monoclinic YInSb2O8 (P2)
functional: r2SCAN meta-GGA
calculated minimum direct band gap: 2.55 eV

RbGeICl2 (Cm)
functional: HSE06 hybrid DFT
calculated minimum direct band gap: 1.38 eV

rhombohedral Na2LiGaF6 (R3)
functional: HSE06 hybrid DFT
calculated minimum direct band gap: 8.81 eV

orthorhombic K3Si3B2O10Cl (P21212)
functional: HSE06 hybrid DFT
calculated minimum direct band gap: 6.88 eV

monoclinic ordered SClI (C2/c)
functional: rev-vdW-DF2
calculated minimum direct band gap: 1.52 eV

orthorhombic MgInCl3 (Cmcm)
functional: HSE06 hybrid DFT
calculated minimum direct band gap: 3.24 eV

AcGaO3 (Cmcm)
functional: HSE06 hybrid DFT
calculated minimum direct band gap: 4.16 eV
theoretical density: 7.14 g/cc
energy relative to the most stable decomposition products: 62 meV per atom

wurtzite magnesium telluride (P63mc)
functional: HSE06 hybrid DFT
calculated minimum direct band gap: 3.37 eV
calculated band gap with SOC: 3.09 eV
experimental value: band gap 3.49 eV (β, wurtzite, direct)

monoclinic Tl2TiS3 (P21/m)
functional: HSE06 hybrid DFT
calculated minimum direct band gap: 1.11 eV

defect chalcopyrite cadmium thioaluminate
functional: r2SCAN meta-GGA
calculated minimum direct band gap: 3.45 eV
experimental value: optical gap 3.94 eV (assuming a direct transition, at 85 K, from optical transmittance and reflectance, on a single crystal)

trigonal LiThCuAs2 (P3m1)
functional: HSE06 hybrid DFT
calculated minimum direct band gap: 1.46 eV
calculated band gap with SOC: 0.82 eV

Tl2CdTe2 (Cmc21)
functional: HSE06 hybrid DFT
calculated minimum direct band gap: 1.78 eV

cubic rubidium magnesium fluoride
functional: HSE06 hybrid DFT
calculated minimum direct band gap: 9.73 eV

cubic Cs2LiSbCl6 (Fm-3m)
functional: r2SCAN+rVV10
calculated minimum direct band gap: 3.62 eV

trigonal K2LiWSb3O12 (P312)
functional: HSE06 hybrid DFT
calculated minimum direct band gap: 3.51 eV

monoclinic LiBeBN2 (Pc)
functional: r2SCAN meta-GGA
calculated minimum direct band gap: 3.87 eV

trigonal K2Tl2V2O7 (P-3m1)
functional: HSE06 hybrid DFT
calculated minimum direct band gap: 3.17 eV
calculated band gap with SOC: 2.93 eV

orthorhombic K2NiS2 (Immm)
functional: r2SCANh
calculated minimum direct band gap: 2.45 eV
theoretical density: 2.96 g/cc

trigonal SrZn2N2 (P-3m1)
functional: HSE06 hybrid DFT
calculated minimum direct band gap: 1.65 eV
theoretical density: 6.08 g/cc
energy relative to the most stable decomposition products: 3 meV per atom
experimental value: band gap 1.6 eV (powder)

tetragonal strontium cyanamide (SrCN2) (I4/mcm)
functional: HSE06 hybrid DFT
calculated minimum direct band gap: 4.47 eV

trigonal K2Zn2AlAs3 (P3m1)
functional: HSE06 hybrid DFT
calculated minimum direct band gap: 1.19 eV

orthorhombic magnesium tungsten oxide (MgWO4) (Pbcn)
functional: HSE06 hybrid DFT
calculated minimum direct band gap: 4.27 eV
experimental value: MgWO4 (wolframite, monoclinic, P2/c): band gap 4.06 eV

orthorhombic SnBrF (Pnma)
functional: HSE06 hybrid DFT
calculated minimum direct band gap: 3.95 eV

CeTiO4 (I41/amd)
functional: HSE06 hybrid DFT
calculated minimum direct band gap: 3.45 eV